DFT (r2SCAN) predicts that Y4Zr3O12 [P-1, triclinic] has a theoretical minimum direct band gap of 4.86 eV.

ensemble Monte Carlo (on r2SCAN's valleys corrected by HSE06) predicts that BaCa2P2 [P-3m1, trigonal] has a peak drift velocity vp of electrons at 600 K of 0.619 10⁷ cm/s, an electric field to reach 90% of the maximum electron drift velocity at 600 K of 260 kV/cm, a μe along the field (Monte Carlo, 600 K) of 26 cm²/Vs, a mean electron energy ⟨E⟩ (F = 100 kV/cm, T = 600 K) of 0.098 eV, an average electron transit velocity for the first 50 nm traveled in a 100 kV/cm field at 600 K of 0.24 10⁷ cm/s and a drift velocity of electrons at 600 K in an electric field of 100 kV/cm of 0.25 10⁷ cm/s.

r2SCAN+rVV10 predicts that Zr3GeSi [Cmmm, orthorhombic] has a bulk elastic modulus of 137 GPa.

r2SCAN+U gives BaV4O9 [P2/c, monoclinic] a volume of 12 Å3/atom. Experimentally, it has a volume of 11.75 Å³/atom (293 K, diffraction).

DFT (r2SCAN) gives rubidium hexaboride (RbB6) [Pm-3m, cubic] a volume of 11 Å3/atom.

DFT (r2SCAN) predicts that YPb2 [I41/amd] has a volume of 28 Å3/atom. As measured, YPb2 (Cmcm) has a volume of 27.77 Å³/atom (diffraction).

DFT (r2SCAN) predicts that PaSc2Fe [Cmcm, orthorhombic] has a bulk elastic modulus of 73 GPa.

Meep, on r2SCAN predicts that HfNb2Mo [Immm] has a dense-line contrast of the mask of 91.0 % and a mask's best-focus shift between two pitches of 12.4 nm.